Computed values

DFT-PBEsol predicts that TiMoCN (P3m1, no. 156) has a ΔH$_{f}$ of -0.66 eV per atom.
DFT-r2SCAN gives face-centered cubic Ir a cell volume per atom of 14.3 Å³ per atom. When it is measured, the volume is 14.15 Å³/atom (diffraction).